Zirconium on a lattice site in α-Hf (1 out of 36) was studied in SCAN, where its D(E) averaged from about 0.4 eV below to about 0.4 eV above E$_F$ equals 0.816 states/eV per atom.
Within GGA-PBE, a neutral vacancy on the tellurium sublattice (site 1 of 3) in a sheet of ordered Bi$_2$Se$_{0.5}$Te$_{2.5}$ (supercell of 20 atoms) (remark: doubtful) is found to have an EA of 4.22 eV.
Within PET-OMAD-S (machine-learned potential), wulfenite (PbMoO$_4$) (I4$_1$/a, no. 88) is found to have a mean atomic volume of 14.7 Å^3/atom. As measured, it has a volume of 14.90 Å³/atom (diffraction).
A neutral vacancy on the gallium sublattice in Ga$_2$InP$_2$As (Cm, no. 8) (30-atom cell, chemical potentials of the pure elements) was studied in r²SCAN (remark: doubtful: it includes the strain energy of another functional's geometry), where its formation energy equals 4.41 eV.
Within r2SCAN+rVV10, a neutral vacancy on the selenium sublattice in HfSnS$_2$Se$_2$ (P2/m, no. 10) (biaxially strained by +0.5% in the (100) plane, supercell of 24 atoms, pure-element chemical potentials) (remark: doubtful: it includes the strain energy of another functional's geometry) is found to have a formation energy of 1.50 eV.
A neutral vacancy on the oxygen sublattice (site 3 of 3) in Mg$_4$H$_2$O$_5$ (P$\bar{3}$m1, no. 164) (44-atom cell, chemical potentials of the pure elements) was studied in PBE+D3(BJ), where its formation energy equals 6.96 eV.
A 2D sheet of HfSnSeS$_3$ was studied in GGA-PBE (remark: doubtful: the smearing may have much effect on the result), where its in-plane ⟨Y$_{2D}$⟩ equals 50.76 N/m.
Within GGA-PBE, SrEuMg$_4$Sb$_4$ (P2/m, no. 10) is found to have a maximum local spin moment of 6.826 Bohr magnetons.